{"formula": "chalcopyrite MgSiN2", "sg": "I-42d, #122", "xc": "DFT-r2SCAN", "shear modulus [GPa]": 107, "Young's modulus [GPa]": 269, "lab value": "MgSiN2 (Pna21): shear modulus 113 GPa (powder), Young's modulus 281 GPa (powder)"}
{"formula": "CaY2Te2Se2", "sg": "P2/m, #10", "xc": "DFT-HSE06", "calculated least direct gap [eV]": 1.77}
{"formula": "Sc6Te2Se", "sg": "P-62m", "case": "(21-30) surface", "xc": "DFT-r2SCAN", "surface energy [J/m2]": 1.0}
{"formula": "GaCr5Se8", "sg": "C2/m, #12", "xc": "DFT-r2SCAN", "net moment [μB/atom]": 1.1}
{"formula": "Na3PaF8", "sg": "I4/mmm, #139", "xc": "DFT-HSE06", "calculated least direct gap [eV]": 6.66}
{"formula": "Ni6SiB", "sg": "P4/mmm", "xc": "r²SCAN+DMFT at 600 K with a fixed double counting, paramagnetic", "paramagnet's gap by DMFT [eV]": 0.0, "mass enhancement by DMFT": 1.47, "largest instantaneous local moment along one axis by DMFT [μB]": 1.03, "paramagnet's largest lasting local moment along one axis by DMFT [μB]": 0.20}
{"formula": "MgAl2O4 spinel", "sg": "Fd-3m", "xc": "evGW0", "calculated band gap [eV]": 9.1}
{"formula": "CuMn5S8", "sg": "F-43m, #216", "xc": "DFT-r2SCAN", "net moment [μB/atom]": 0.7}
{"formula": "NbFeGe", "sg": "P-62m", "xc": "DFT-r2SCAN", "volume [Å³/atom]": 15}
{"formula": "Na3V3O8", "sg": "P-3m1, #164", "xc": "DFT-r2SCAN", "energy of formation [eV/atom]": -2.5}
{"formula": "BaMg2S3", "sg": "Immm", "xc": "DFT-HSE06", "calculated band gap [eV]": 2.9}
{"formula": "hexagonal FeGe", "xc": "DFT-r2SCAN", "magnetisation μ0M in r2SCAN [T]": 0.00}